Compound, Symmetry, Case, Functional, Remark, Result, measured
Hf₂ZrTi₃N₆, C2/m, -, DFT-PBEsol, -, electronic DOS in a window of about ±0.4 eV centered on the Fermi energy 0.381 states/eV per atom, -
Sc₂C (discandium carbide), Fd3̄m, -, DFT (LDA), -, electronic DOS in a window of about ±0.4 eV centered on the Fermi energy 0.825 states/eV per atom, -
ordered Pd₅Mg₀.₅Zn₀.₅, C2/m, -, hybrid DFT (HSE06), -, electronic DOS in a window of about ±0.4 eV centered on the Fermi energy 0.784 states/eV per atom, -
La6N2Se3S, C2, -, hybrid DFT (HSE06), -, electronic DOS in a window of about ±0.4 eV centered on the Fermi energy 0.343 states/eV per atom, -
Y4GaSi3, Cm, -, DFT-PBEsol, doubtful: it relaxed to a cell whose proportions differ from the given one's by over 8%, electronic DOS in a window of about ±0.4 eV centered on the Fermi energy 0.587 states/eV per atom; G_Hill 65.32 GPa; E_Hill 157.9 GPa; highest Γ-point phonon frequency of the simulation cell 337.8 cm^-1; excess enthalpy over a mechanical mixture of Cmcm YGa and Cmcm YSi -14.37 meV/atom; VRH Poisson's ratio 0.208, -
CrNi₄, I4/m, -, OFR2, -, electronic DOS in a window of about ±0.4 eV centered on the Fermi energy 1.339 states/eV per atom, -
In₄AlAsN₂Sb₂, Cm, -, hybrid DFT (HSE06), -, electronic DOS in a window of about ±0.4 eV centered on the Fermi energy 0.110 states/eV per atom, -
V₂NbCN₂, Imm2, -, r2SCAN+SOC, -, electronic DOS in a window of about ±0.4 eV centered on the Fermi energy 0.278 states/eV per atom, -
CaCdRuZn₃, R3m, -, vdW-DF-cx, -, electronic DOS in a window of about ±0.4 eV centered on the Fermi energy 0.389 states/eV per atom, -
C3Si4Ge7, R3m, -, DFT (LDA), -, electronic DOS in a window of about ±0.4 eV centered on the Fermi energy 0.098 states/eV per atom, -
CrAu4, C2/m, -, DFT (r2SCAN), -, electronic DOS in a window of about ±0.4 eV centered on the Fermi energy 0.366 states/eV per atom; max. atomic spin moment m_s 3.910 μ_B, "CrAu4 (Au4X structure, I4/m): ordered moment 3.2 μB (for Cr, literature magnetic measurement)"
ScNbSi, P4/nmm, -, r2SCAN-L, -, electronic DOS in a window of about ±0.4 eV centered on the Fermi energy 0.762 states/eV per atom, -
CeCuAl₃, Fmm2, -, MS-PBEl, -, electronic DOS in a window of about ±0.4 eV centered on the Fermi energy 1.038 states/eV per atom; spin polarisation near the Fermi level 69.34 %; max. atomic spin moment m_s 0.732 μ_B, "CeCuAl3 (I4mm): ordered moment 0.28 μB (for Ce, the largest in an amplitude-modulated structure, below 2.7 K, by neutron diffraction, on a single crystal)"
GePb₂, P3m1, -, hybrid DFT (HSE06), -, electronic DOS in a window of about ±0.4 eV centered on the Fermi energy 0.207 states/eV per atom, -
Pt3MoSe2Te6, P3m1, -, DFT (LDA), -, electronic DOS in a window of about ±0.4 eV centered on the Fermi energy 0.491 states/eV per atom, -
Ta₂Mn, I4/mcm, -, hybrid DFT (HSE06), -, electronic DOS in a window of about ±0.4 eV centered on the Fermi energy 0.688 states/eV per atom; spin polarisation near the Fermi level -8.09 %; G_Hill 72.79 GPa; E_Hill 186.5 GPa; elastic stiffness coefficient c11 236.0 GPa; elastic stiffness coefficient c12 124.2 GPa, -
Pt2B, Pnnm, -, DFT-PBEsol, -, electronic DOS in a window of about ±0.4 eV centered on the Fermi energy 0.310 states/eV per atom; highest Γ-point phonon frequency of the simulation cell 640.5 cm^-1, -
ordered Ba₀.₅Sr₀.₅In₀.₇₅Ga₀.₂₅Al, I4mm, -, DFT (r2SCAN), -, electronic DOS in a window of about ±0.4 eV centered on the Fermi energy 0.278 states/eV per atom; highest Γ-point phonon frequency of the simulation cell 251.4 cm^-1; excess enthalpy over a mechanical mixture of P4mm BaSrGa₂Al₂ and P4mm BaSrIn₂Al₂ 7.501 meV/atom, -
Ag3Au3O4, R-3m, -, AM05, -, electronic DOS in a window of about ±0.4 eV centered on the Fermi energy 0.509 states/eV per atom; elastic stiffness coefficient c13 40.48 GPa; elastic stiffness coefficient c33 81.59 GPa; highest Γ-point phonon frequency of the simulation cell 567.4 cm^-1; excess enthalpy over a mechanical mixture of R3̄m Au₃O₂ and R3̄m Ag₃O₂ -1.334 meV/atom, -
ordered ZrS₀.₇₅Se₀.₅Te₀.₇₅, P3m1, -, SCAN+rVV10, -, electronic DOS in a window of about ±0.4 eV centered on the Fermi energy 0.411 states/eV per atom, -
YMnRuGe₂, F222, -, DFT (r2SCAN), -, electronic DOS in a window of about ±0.4 eV centered on the Fermi energy 0.375 states/eV per atom; spin polarisation near the Fermi level 8.39 %; max. atomic spin moment m_s 3.362 μ_B, -
Ca2AlF8, C2/m, +3% shear strain between [100] and [010], hybrid DFT (HSE06), -, electronic DOS in a window of about ±0.4 eV centered on the Fermi energy 0.337 states/eV per atom; energy relative to the unstrained structure 0.715 meV/atom; τ_shear 0.628 GPa, -
MgCd₂Nd, Fm3̄m, -, PBEsol+SOC, -, electronic DOS in a window of about ±0.4 eV centered on the Fermi energy 1.708 states/eV per atom; max. atomic spin moment m_s 3.088 μ_B; magnitude of the largest atomic orbital magnetic moment 2.526 μ_B; excess enthalpy over a mechanical mixture of Fm3̄m Mg₃Nd and Fm3̄m Cd₃Nd -87.51 meV/atom, -
NbCr₂, I4₁/amd, -, DFT-PBEsol, -, electronic DOS in a window of about ±0.4 eV centered on the Fermi energy 1.131 states/eV per atom; highest Γ-point phonon frequency of the simulation cell 416.3 cm^-1, -